Simulation summary

compound & space group & system & measured & theory & remark & result \\
\hline
intermetallic ScCo2 & #227 & - & formation enthalpy = -97.49 kJ/mol, or -0.3368 eV/atom (powder, direct synthesis calorimetry) & r²SCAN & - & E_form -0.28 eV per atom \\
NbMn2AlC2 & P63/mmc & (10-12) surface & - & r²SCAN & - & surface energy per unit area 1.69 J/m^2 \\
AlO5SbSr2 & #7 & - & - & r²SCAN & - & E_form -2.75 eV per atom \\
ordered Ba0.5Ca0.5AuAs & #58 & start: HSE06 & - & G₀W₀@HSE06 with spin-orbit coupling & - & G0W0 class margin 0.68 eV; E_inv (G0W0, negative for inverted bands) -0.68 eV; lasting inversion energy from one-shot GW -0.68 eV \\
InSbSe3 & #160 & nonmagnetic calculation & - & r2SCAN+rVV10 & - & mean atomic volume 28.6 A^3/atom \\
As3SbTh3 & #81 & - & - & HSE & - & calculated band gap 0.27 eV \\
intermetallic Co3Rh & #225 & - & - & r²SCAN & - & site magnetic moment (max.) 2.16 μ_B; Js 1.69 T; magnitude of the spin polarisation of the Fermi-level density of states 70 %; energetic preference for ferromagnetism over the lowest-lying alternative ordering 212 meV per magnetic atom \\
wurtzite magnesium telluride & #186 & - & band gap = 3.49 eV (β, wurtzite, direct) & DD-RSH-CAM with spin-orbit coupling & - & calculated band gap 3.79 eV \\
scandium indium selenide (Sc3InSe6) & #33 & - & - & r2SCAN+rVV10 & - & E_form -1.58 eV per atom \\
Ru3Si & I4/mmm & - & - & r²SCAN & - & mean atomic volume 13.2 A^3/atom \\
LaNa3O12Os2Si2 & #4 & - & - & HSE & - & site magnetic moment (max.) 1.29 μ_B; Js 0.00 T; energetic preference for ferromagnetism over the lowest-lying alternative ordering -186 meV per magnetic atom \\
GeO7W2 & #129 & - & - & r2SCAN+U+rVV10 & - & ρ_calc 5.53 g cm⁻³; energy relative to the most stable decomposition products 287 meV/atom; total density of states (TDOS) at EF 0.21 per eV per atom \\
silver metasilicate (Ag2SiO3) & #39 & - & - & r²SCAN & - & r2SCAN-calculated ε_inf 3.97 \\
ruthenium vanadium oxide (Ru2VO6) & #7 & - & - & r2SCAN+U & - & ρ_calc 6.31 g cm⁻³; energy relative to the most stable decomposition products 3 meV/atom \\
lead zinc oxide (PbZn2O4) & #74 & (101) face & - & r²SCAN & - & surface energy per unit area 0.93 J/m^2 \\
potassium bismuth rhenium oxide (KBiRe2O6) & #31 & - & - & derived from the RPA on the spins' coupling (on r2SCAN+U's orbitals) & - & energy gain of the best antiparallel spin arrangement over parallel alignment in the random phase approximation 459 meV per magnetic atom \\
LaYGa2O6 & P4/mmm & - & - & r²SCAN & - & E_form -2.83 eV per atom \\
intermetallic Ni11Ir & #123 & - & - & a learned potential, quasi-harmonic to first order, on a structure that the potential relaxed and DFT didn't & - & thermal expansion coefficient along the c axis at room temperature from a machine-learned potential 8.4 ×10⁻⁶ K⁻¹ \\
AuNbSbTe4 & #36 & - & - & r2SCAN+rVV10 & - & mean atomic volume 29.9 A^3/atom \\
scandium iridium boride (Sc2Ir2B) & #63 & - & - & r²SCAN & - & total magnetic moment per atom 0.00 μ_B/atom \\
titanium niobium oxide (TiNb2O5) & #2 & - & - & r2SCAN+U & the magnetic order is undecided & site magnetic moment (max.) 0.59 μ_B; Js 0.06 T; energetic preference for ferromagnetism over the lowest-lying alternative ordering 0.0 meV per magnetic atom \\
BaMn2PSb & #107 & - & - & r2SCANh & - & E_form -0.93 eV per atom \\
manganese aluminum carbide (Mn2AlC) & #194 & double counting: fixed, bands: pbesol, kelvin: 600 & - & PBEsol+DMFT at 600 K with a fixed double counting, paramagnetic & - & calculated paramagnetic-phase band gap from dynamical mean-field theory 0.0 eV; m*/m_DFT from DMFT 3.05; Sommerfeld coefficient γ per formula unit from DMFT 82.9 mJ/(mol K²); largest dynamically screened local magnetic moment along a single axis in the paramagnetic phase (DMFT) 1.26 μ_B; largest instantaneous local magnetic moment along one axis from DMFT 2.24 μ_B \\
BC3N & #156 & (0001) face & - & r²SCAN & - & surface energy per unit area 0.05 J/m^2 \\
zinc palladium iridium sulfide (Zn2PdIrS5) & #2 & - & - & r2SCAN+rVV10 & - & E_form -0.57 eV per atom \\
potassium iron cobalt arsenide (K3Fe2Co4As6) & #12 & - & - & r²SCAN & - & E_form -0.37 eV per atom \\
chromium tin fluoride (CrSnF7) & #14 & - & - & r2SCAN+U+rVV10 & - & calculated band gap 3.58 eV \\
rubidium iron molybdenum oxide (RbFeMoO5) & #4 & - & - & r²SCAN & - & E_form -2.01 eV per atom \\
MoCoPt2 & P63/mmc & - & - & r²SCAN & - & site magnetic moment (max.) 1.25 μ_B; Js 0.00 T; magnitude of the spin polarisation of the Fermi-level density of states 0.00 %; energetic preference for ferromagnetism over the lowest-lying alternative ordering -45 meV per magnetic atom \\
Ag2RhSe5Si & #12 & - & - & HSE06+D3 & - & calculated lowest direct bandgap 1.51 eV; ρ_calc 6.26 g cm⁻³ \\
ZnGa3ON3 & P1 & - & - & r2SCAN+rVV10 & - & mean atomic volume 11.4 A^3/atom \\
zinc tin tungsten selenide (ZnSnWSe5) & #2 & - & - & r2SCAN+rVV10 & - & E_form -0.56 eV per atom \\